DFT results

Crystal; Symmetry; System; Functional; Remark; Result; experiment
Y₃Fe₂Cd; P4/mmm; lattice fixed to that of Y₃Fe₂Zn; r²SCAN; doubtful: it relaxed to a cell whose proportions differ from the given one's by over 8%; "mean density of states in a window of roughly ±0.2 eV centred on EF 0.869 states/eV per atom; spin polarization ratio near the Fermi energy -13.95 %; largest local spin magnetic moment μ_spin 2.722 μ_B"; -
HfTaC2; Pmmn; -; TM; -; mean density of states in a window of roughly ±0.2 eV centred on EF 0.266 states/eV per atom; -
SnHfGe₂O₇; C2; -; r2SCAN+D3(BJ)-ATM; -; me* 1.48 m0; -
V3Mn6Zn2Cd; Cmmm; -; mBEEF; doubtful; net magnetic moment μ 1.17 μB per atom; -
Se₂I₂BrCl; P1; -; r2SCAN+D3(BJ); -; "largest normal-mode wavenumber at the simulation cell's Brillouin-zone center 350.5 1/cm; ΔH_mix relative to SeICl (P1) and SeIBr (P1) -0.548 meV/atom"; -
Ar; Pm-3n; at a pressure of 1.5 GPa; HSE06+D3; -; volume 33.0 Å³/atom; -
VP; Cmcm; -; GGA-PBEsol; -; lowest zone-center optical phonon frequency (negative if imaginary) 182.3 1/cm; -
Zr2Pt2S2Te5Se; Cm; -; r²SCAN; without LO-TO splitting; highest optical phonon frequency at Γ 384 1/cm; -
GaBAs₂; P3m1; (0001) in-plane biaxial strain of +1.2%; PET-OMAD-S+D3(BJ) (machine-learned potential); -; volume 17.8 Å³/atom; -
CsNaTe; P-6m2; -; vdW-DF3-opt1; -; θD from elastic constants 142.5 K; -
CClF₃; Cmc2₁; at a pressure of 6 GPa; r2SCAN+D3(BJ); -; computed bandgap 7.22 eV; -
Co₂Pt₂CuAl; P4mm; -; r²SCAN; -; net magnetic moment μ 0.66 μB per atom; -
PdPtZn₁₀; C2/m; -; r²SCAN; -; volume 13.9 Å³/atom; -
BaSr2Mg2O5; C2/m; -; r²SCAN; -; "lowest zone-center optical phonon frequency (negative if imaginary) -163.0 1/cm; average ε∞ 3.656; n∞ (orientational average) 1.912"; -
Cu₂In₂SeSTe₂; C2; -; PET-MAD-S 1.6+D3(BJ) (machine-learned potential); -; θD from elastic constants 211.3 K; -
CsKPdGe₂; P-6m2; (10-10) in-plane biaxial strain of +2%; GGA-PBEsol; without LO-TO splitting; highest optical phonon frequency at Γ 360 1/cm; -
Ag₂TiS₃; Cmc2₁; -; GGA-PBEsol; -; me* 0.87 m0; -
Y₃LiCu₂; P4/mmm; -; HSE12; -; mean density of states in a window of roughly ±0.2 eV centred on EF 0.476 states/eV per atom; -
PtIr; Pmmn; -; LDA; -; "mean density of states in a window of roughly ±0.2 eV centred on EF 1.076 states/eV per atom; average Fermi velocity 4.189 10⁵ m/s"; -
LuZnNO; P4/mmm; -; GGA-PBEsol; -; ΔHf -1.65 eV per atom; -
27R-SiC; -; uniaxial strain ∥ [1-100]: +3%, transverse dimensions constant; MACE-MPA-0 (machine-learned potential); without LO-TO splitting; highest optical phonon frequency at Γ 854 1/cm; unstrained SiC (3-layer polytype, F-43m): highest zone-centre phonon = 795 cm⁻¹ (Raman)
Ta₃In; P4/mmm; -; r²SCAN; -; "mean density of states in a window of roughly ±0.2 eV centred on EF 0.528 states/eV per atom; average Fermi velocity 4.021 10⁵ m/s; unscreened plasma energy averaged over polarisation directions 3.913 eV; bare c-axis plasma frequency ωp,c 3.103 eV; ρ × λ (directional average) 16.55 10⁻¹⁶ Ω m²; ab-plane ρ × λ 14.08 10⁻¹⁶ Ω m²"; -
SrCaNBr; R3m; -; HLE17; -; me* 0.71 m0; -
LaRhNiZn; R3m; -; HSE03; -; "mean density of states in a window of roughly ±0.2 eV centred on EF 0.482 states/eV per atom; average Fermi velocity 4.910 10⁵ m/s"; -